formula; symmetry; case; measured; functional; remark; result
Fe2CuO4; Fd-3m; -; -; PET-OMat-S (machine-learned potential); -; volume 10.9 Å³ per atom
Cu3Ni2; C2/m; under biaxial strain of +2% in the (001) plane, other dimensions fixed; -; PBE; -; "mean distance to the nearest neighbour 2.526 Å; shortest distance from Cu to its first shell of neighbours 2.522 Å; longest distance from Cu to its first shell of neighbours 2.589 Å"
Al2Cu; I4/mmm; -1.2% biaxial strain parallel to (001); -; EAM (force field); -; "energy relative to the unstrained cell 2.210 meV/atom; mean in-plane stress, positive in tension -2.246 GPa"
GaIn2PAs2; Imm2; +1% biaxial strain parallel to (100); -; MACE-MPA-0 (machine-learned potential); -; lowest optical phonon at the zone centre (negative if imaginary) 57.48 cm⁻¹
CuCo2; P4/mmm; -; -; WC; -; net magnetic moment 1.18 μB per atom
WNbO4; Cmmm; +1% biaxial strain parallel to (001); -; LAK; -; density of states within about 0.2 eV of the Fermi level 0.486 states/eV per atom
pyrite-type RuTe2; -; -; band gap 0.39 eV (single crystal, optical absorption); PBE+rVV10L; doubtful: the gap is so narrow that the bands may be crossed or inverted; computed band gap 0.09 eV
InB4Sb5; Cm; -; -; LDA; -; volume 20.3 Å³ per atom
Al8C3Sn3; C2/m; under 5 GPa; -; PBEsol; -; "longest distance from Sn to its first shell of neighbours 3.207 Å; change in volume -5.641 %"
WSeTe; -; nanosheet, in-plane strain: +2%, biaxial; -; r2SCAN+D3(BJ); -; lowest optical phonon at the zone centre (negative if imaginary) 140.1 cm⁻¹
Cd2HgZnS4; P3m1; P3m1 order with 20% unlike pairs; -; GLLB-SC; -; computed band gap 1.70 eV
SiGe; Ama2; +1.6% uniaxial strain along [100], other dimensions held; -; PET-MAD-S 1.6 (machine-learned potential); -; lowest optical phonon at the zone centre (negative if imaginary) 77.11 cm⁻¹
NbTi2Zr4N7; R-3m; +1% biaxial strain parallel to (0001); -; PBE; -; "density of states within about 0.4 eV of the Fermi level 0.405 states/eV per atom; energy relative to the unstrained cell 2.797 meV/atom; mean in-plane stress, positive in tension 4.024 GPa"
hcp Ag; P63/mmc; -; volume 17.81 Å³/atom (diffraction); SCC-DFTB (tight binding); -; volume 19.3 Å³ per atom
TiGeO4; Pnc2; lattice fixed to that of SnGeO4; -; LAK; doubtful; hole mass (harmonic mean over directions) 2.253 m_e
Si2GeSn; Pmm2; -1.6% biaxial strain parallel to (001); -; SevenNet-l3i5 (machine-learned potential); -; "energy relative to the unstrained cell 4.387 meV/atom; mean in-plane stress, positive in tension -1.803 GPa"
MoW7; C2/m; +0.8% [010] uniaxial strain; -; PBE; -; "lattice constant a 5.493 Å; lattice constant b 9.062 Å; lattice constant c 5.497 Å; density 17.80 g/cm³; mean distance to the nearest neighbour 2.747 Å; shortest distance from W to its first shell of neighbours 2.747 Å"
MoGeSi; P2_1/m; +3% [100] uniaxial strain; -; PBE; -; computed band gap 0.00 eV
AlIn3N4; Pm; -; -; LDA; -; volume 13.9 Å³ per atom
SnGe7Se5Te3; Pm; +4.5% biaxial strain in the (001) plane; -; rev-vdW-DF2; -; computed smallest direct gap 0.655 eV
AlScLa2O6; P4/mmm; -; -; PBE; -; formation energy -3.31 eV per atom
RuMoV2; Fm-3m; under 1.5 GPa; -; MACE-MPA-0 (machine-learned potential); -; volume 14.0 Å³ per atom
PtLi8O6; R-3; under 10 GPa; -; HSE06@PBE; -; computed band gap 4.22 eV
SnSSe; -; nanosheet, uniaxial ΔL/L0 = +2.25% along the in-plane direction orthogonal to a shortest lattice vector; -; MS2; -; electron affinity 5.33 eV